Task: estimate the PBEsol result for K2BaS2 (#164).
Answer: volume 32 Å³/atom

Experimentally, ZnSe (P63mc) has a volume of 22.39 Å³/atom (diffraction).
Task: estimate the PBE result for wurtzite ZnSe (#186).
Answer: volume 24 Å³/atom

Q: What does PBEsol give for ordered MgTe0.25Se0.75 (#215)?
A: The volume is 28 Å³/atom.

Q: What does r2SCAN give for Mo5Ge3 (#193)?
A: The volume is 15 Å³/atom.

Task: estimate the PET-OMAD-S (machine-learned potential) result for Ge5C7 (#156).
Answer: volume 11 Å³/atom

Q: What does MACE-MPA-0 (machine-learned potential) give for TaVO2Se2 (#65)?
A: The volume is 17 Å³/atom.

Q: What does PET-MAD-S 1.6+D3(BJ) (machine-learned potential) give for Hf3SnO8 (P2/m) (at 3 GPa)?
A: The volume is 12 Å³/atom.

Task: estimate the PBEsol result for HgCd5S6 (#8) ((001)-plane biaxial strain: +1.5%).
Answer: volume 25 Å³/atom

Q: What does SevenNet-0 (machine-learned potential) give for ordered NiGe0.125Si0.875 (#6) (+1.5% strain applied along the [100] axis)?
A: The volume is 12 Å³/atom.

Task: estimate the PBE result for orthorhombic CrLuO3 (remark: not the ground state).
Answer: volume 11 Å³/atom

Q: What does PET-OMAD-S (machine-learned potential) give for SnHfSe4 (#166)?
A: The volume is 24 Å³/atom.

Task: estimate the PET-MAD-S 1.6+D3(BJ) (machine-learned potential) result for CdCaF4 (#129).
Answer: volume 14 Å³/atom

Q: What does rigid-ion Morse (force field) give for ordered Sn0.25Ge0.25Si0.5O2 (#47) (+1.5% strain applied along the [010] axis)?
A: The volume is 10 Å³/atom.

Task: estimate the rev-vdW-DF2 result for WMo3Te8 (Imm2).
Answer: volume 25 Å³/atom

Q: What does PBEsol give for MgGeSSe (#160)?
A: The volume is 20 Å³/atom.

Task: estimate the WC result for CuCoNb6 (#200).
Answer: volume 16 Å³/atom